Calculated properties

crystal; symmetry; theory; remark; result; measured
Pd₄Ni₅; I4/mmm; r2SCAN; -; "largest atomic moment 0.98 μB; magnetisation 0.56 T; size of the spin polarisation at Fermi level 78 %; lead of parallel spins over the best other order 63 meV per magnetic atom"; -
Mn₆LuGe₆; P6/mmm; r2SCAN; -; "largest atomic moment 2.44 μB; magnetisation 0.00 T; size of the spin polarisation at Fermi level 0.00 %; lead of parallel spins over the best other order -21 meV per magnetic atom"; ordered moment = 1.86 μB (for Mn, 300 K, neutron powder diffraction)
ferrous titanate; P-1; r2SCAN+U; -; "largest atomic moment 3.42 μB; magnetisation 0.00 T; lead of parallel spins over the best other order -3 meV per magnetic atom"; FeTiO3 (R-3): ordered moment = 4 μB (for Fe, approximate, neutron diffraction)
ZnNiSi2O6; C2/c; r2SCAN+U; -; "largest atomic moment 1.72 μB; magnetisation 0.00 T; lead of parallel spins over the best other order -1 meV per magnetic atom"; -
CuAl8Si7O28; P1; r2SCAN; -; "largest atomic moment 0.56 μB; magnetisation 0.02 T"; -
Ti4VO8; P1; r2SCAN+U; -; "largest atomic moment 1.87 μB; magnetisation 0.00 T; lead of parallel spins over the best other order -13 meV per magnetic atom"; -
Cu3Au-type Ni₃Mn; -; OFR2; -; "largest atomic moment 3.24 μB; magnetisation 1.35 T; size of the spin polarisation at Fermi level 10 %; lead of parallel spins over the best other order 67 meV per magnetic atom"; ordered moment = 3.18 μB (Cu3Au type, ordered, for Mn, 298 K, neutron diffraction), saturation magnetisation = 1.11 T (Cu3Au type, ordered, annealed near 400 C, low temperature, approximate)
FeDy₂N₃; Immm; r2SCAN+U; 4f moments left out; "largest atomic moment 2.47 μB; magnetisation 0.00 T; lead of parallel spins over the best other order -149 meV per magnetic atom"; -
Ga₅Co₂Ti₂Zr₂; P2/m; r2SCAN; -; "largest atomic moment 0.87 μB; magnetisation 0.00 T; size of the spin polarisation at Fermi level 0.00 %; lead of parallel spins over the best other order -19 meV per magnetic atom"; -
CoZn₁₂Cd₃Se₁₆; I-43m; r2SCAN; the magnetic order is undecided; "largest atomic moment 2.40 μB; magnetisation 0.05 T; lead of parallel spins over the best other order -3 meV per magnetic atom"; -
V₂Mg₂CuO₈; P2₁/c; r2SCAN+U+rVV10; the magnetic order is undecided; "largest atomic moment 0.71 μB; magnetisation 0.08 T; lead of parallel spins over the best other order 0.0 meV per magnetic atom"; -
MnTi₃B₄; Pmmm; r2SCAN; the magnetic order is undecided; "largest atomic moment 0.94 μB; magnetisation 0.00 T; size of the spin polarisation at Fermi level 0.00 %; lead of parallel spins over the best other order -4 meV per magnetic atom"; -
monoclinic FeUGe; P2₁/m; r2SCAN; the magnetic order is undecided; "largest atomic moment 2.29 μB; magnetisation 0.00 T; size of the spin polarisation at Fermi level 0.00 %"; -
Ti₂MgO₄; I4₁/a; r2SCAN+U; -; "largest atomic moment 0.66 μB; magnetisation 0.00 T; lead of parallel spins over the best other order -10 meV per magnetic atom"; -
farringtonite-type Co3(PO4)2; P21/c; HSE06; -; "largest atomic moment 2.65 μB; magnetisation 0.00 T; lead of parallel spins over the best other order -5 meV per magnetic atom"; ordered moment = 3.49 μB (single crystal, for Co, 4.2 K, single-crystal neutron diffraction)
VRu₁₆Ba₇O₄₈; P31m; r2SCAN; the magnetic order is undecided; "largest atomic moment 1.39 μB; magnetisation 0.03 T"; -